First-principles data

According to r2SCAN with HSE06 band edges, W vacancy in In6WO12 (space group R-3) (in the growth that favours it most) has a charge-state +4 formation energy (E_F at the VB maximum) of 1.63 eV, a charge-state +3 formation energy (E_F at the VB maximum) of 3.04 eV, a charge-state +2 formation energy (E_F at the VB maximum) of 4.84 eV, a charge-state +1 formation energy (E_F at the VB maximum) of 6.72 eV, a charge-state -1 formation energy (E_F at the VB maximum) of 10.14 eV and a charge-state -2 formation energy (E_F at the VB maximum) of 12.53 eV.

According to r2SCAN, gold-197 Mössbauer spectra of monoclinic Ca3AuSi2 (space group P21/c) has a Mössbauer quadrupole splitting of gold of -4.92 mm/s, an electric field gradient V_zz at Au of -41.7 ×10²¹ V/m² and a η of the EFG at Au of 0.84.

According to r2SCAN, Sc2Pt4GaAl (space group P4/mmm) has an electric field gradient V_zz at Pt of -0.77 ×10²¹ V/m² and a η of the EFG at Pt of 0.23.

At the r2SCAN level, a neutral vacancy on the La sublattice (V_{La}) in CaCu5-type LaNi5 (La-rich chemical potentials) (remark: ends as Ni on La's site, 4.9 Å from a vacancy of Ni) shows a defect formation energy of 4.18 eV.

According to r2SCAN, iridium-193 Mössbauer spectra of rhombohedral IrPt3Sb8 (space group R-3) has a Mössbauer quadrupole splitting of iridium of -0.96 mm/s, an electric field gradient V_zz at Ir of -6.20 ×10²¹ V/m² and a η of the EFG at Ir of 0.00.

According to r2SCAN with HSE06 band edges, a Mg substitutional on Sc (Mg_{Sc}) in pyrochlore Sc2Si2O7 (under the most favorable growth conditions for the defect) (remark: further charges may be stable) has a formation energy with the Fermi level at midgap of -0.40 eV.

At the r2SCAN level, an interstitial Cu atom (Cu_{i}) in amorphous Al0.4286N0.1429O0.4286 (site-to-site average) (remark: the same calculation in HSE06 failed its lab check in oxides; a learned potential made the glass) shows a trap level E_t − E_v (1+/2+) of 0.24 eV, a trap level E_t − E_v (0/1+) of 3.15 eV, a trap level E_t − E_v (1−/0) of 2.82 eV and a trap level E_t − E_v (1−/1+) of 2.98 eV.

According to r2SCAN, moganite-type AlPO4 (absolute temperature 600 K) has a Λ_median of heat-carrying phonons of 11 nm and a median τ of heat-carrying phonons of 3.8 ps.

At the r2SCAN+SOC level, trigonal V3CrIn2C2 (space group P3m1) shows a chromium orbital moment m_orb for S ∥ c of -0.009 μ_B and a Cr orbital magnetic moment (spin quantization axis along a) of -0.012 μ_B.

According to r2SCAN+rVV10, PtAl(111) [P213] deposited on Mg2Ge(111) [Fm-3m] has a d_min (film–substrate) of 2.57 Å and an interfacial dipole energy of 1.91 eV.

At the r2SCAN+SOC level, tetragonal Mn2WGe (space group I4/mmm) shows a MAE per unit volume of 1.19 MJ/m³ and an anisotropy energy E_ani of 0.21 meV per magnetic atom.

At the DD-RSH-CAM level, a Ni substitutional on Cu (Ni_{Cu}) in trigonal YCuTe2 (space group P3m1) shows a trap level E_t − E_v (0/1+) of 0.26 eV and a trap depth E_c − E_t (0/1+) of 0.94 eV.

According to r2SCAN, tetragonal SrCu2(BO3)2 (space group I-42m) (absolute temperature 300 K) has a median speed of heat-carrying phonons along the highest-κ direction of 2.0 km/s.

At the r2SCAN+SOC level, tetragonal VAu6In (space group P4/mmm) shows a vanadium orbital moment m_orb for S ∥ c of 0.063 μ_B, an indium orbital moment m_orb for S ∥ c of 0.003 μ_B, a V orbital magnetic moment (spin quantization axis along a) of 0.067 μ_B and an In orbital magnetic moment (spin quantization axis along a) of -0.001 μ_B.

According to HSE06, amorphous S53.9Se16.1Sb13As11Si6 (remark: a learned potential made the glass; the network and its density may be an artifact of the potential) has a theoretical electronic gap not counting tail states of 2.604 eV.

At the r2SCAN+rVV10 level, orthorhombic RuOBrCl (space group Imm2) shows a 4d-projected electron count per Ru site in the occupied bands of 6.3, a centroid of the occupied Ru 4d PDOS (E_VBM = 0) of -3.20 eV, a 2p-projected electron count per O site in the occupied bands of 4.7, a centroid of the occupied O 2p PDOS (E_VBM = 0) of -4.52 eV, a 4p-projected electron count per Br site in the occupied bands of 5.1 and a centroid of the occupied Br 4p PDOS (E_VBM = 0) of -3.10 eV.

At the r2SCAN level, tetragonal HfPd6Au (space group P4/mmm) shows an electric field gradient V_zz at Hf of -9.03 ×10²¹ V/m², a magnitude of C_Q(Hf) of 736 MHz, a highest zero-field quadrupole resonance frequency of the Hf nuclei of 158 MHz, an electric field gradient V_zz at Au of 1.69 ×10²¹ V/m² and a η of the EFG at Au of 0.00.

At the revTPSS level, marcasite-type RuSb2 (space group Pnnm) shows an a-axis length of 5.968 Å, a unit-cell parameter b of 6.679 Å and a lattice parameter c of 3.160 Å. When RuSb2 (Pnnm) is measured, a = 5.951, b = 6.674, c = 3.179 Å (X-ray diffraction, on the paper's own axes).

At the r2SCAN level, CaPd4AuSn2 (space group R-3m) shows a magnitude of C_Q(Au) of 53.7 MHz and a highest zero-field quadrupole resonance frequency of the Au nuclei of 26.8 MHz.

At the r2SCAN level, iridium-193 Mössbauer spectra of rhombohedral Rh2IrPt (space group R-3m) shows a Mössbauer quadrupole splitting of iridium of 0.62 mm/s, an electric field gradient V_zz at Ir of 4.03 ×10²¹ V/m² and a η of the EFG at Ir of 0.00.

According to r2SCAN, tetragonal Cu2AuAl (space group I4/mmm) has a magnitude of C_Q(Cu) of 0.583 MHz, a highest zero-field quadrupole resonance frequency of the Cu nuclei of 0.292 MHz, an electric field gradient V_zz at Au of -18.0 ×10²¹ V/m² and a η of the EFG at Au of 0.00.

At the r2SCAN with HSE06 band edges level, a K interstitial (K_{i}) in cubic K3P6N11 (space group P4132) (Δμ from equilibrium with the host's decomposition products) shows a formation energy with the Fermi level at midgap of 1.06 eV.

At the r2SCAN level, the amorphous Sc0.8Zn0.2O1.4/GaN interface (remark: a learned potential made the glass) shows a dielectric layer mass density of 4.066 g/cm³ and an insulator's high-frequency relative permittivity ε_∞ of 4.214.

According to r2SCAN, CoPt2 (space group Immm) has an electric field gradient V_zz at Pt of 3.49 ×10²¹ V/m² and a η of the EFG at Pt of 0.52.

According to r2SCAN, a neutral vacancy on the Bi sublattice (V_{Bi}) in orthorhombic Ba2Bi2O7 (space group Imma) (Bi-rich growth, Wyckoff site 4b at x = 0, y = 0, z = 0.5) has a formation energy of the unrelaxed defect of 11.93 eV.

According to r2SCAN, rhombohedral GdCuO3 (space group R-3c) has a critical temperature for antiferromagnetic order of 765 K.

At the r2SCAN level, gold-197 Mössbauer spectra of tetragonal Zr5Ru4Au (space group P4/mmm) shows a Mössbauer quadrupole splitting of gold of 0.24 mm/s, an electric field gradient V_zz at Au of 2.24 ×10²¹ V/m² and a η of the EFG at Au of 0.00.

At the r2SCAN with HSE06 band edges level, O on N's site in SrMg3TiN4 (space group I41/a) (site 16f at 0.08 0.08 0.94, in the growth that favours it most) (remark: further charges may be stable) shows a charge-state 0 formation energy (E_F at the VB maximum) of 1.30 eV.

At the r2SCAN level, tetragonal LaOBr (space group P4/nmm) shows a polaron effective mass m_p* (holes) of 3.3 m_e.

According to HSE06, a vacancy on the As sublattice (V_{As}) in chalcopyrite-ordered Ga2SbAs has a trap level E_t − E_v (1−/1+) of 0.41 eV and a trap depth E_c − E_t (1−/1+) of 0.66 eV.

According to r2SCAN, tetragonal W5Sb4 (space group I4/m) has a ratio of bulk modulus to shear modulus of 1.85.

At the r2SCAN level, hexagonal Ca2AgAuP2 (space group P-6m2) shows a highest zero-field quadrupole resonance frequency of the Au nuclei of 330 MHz.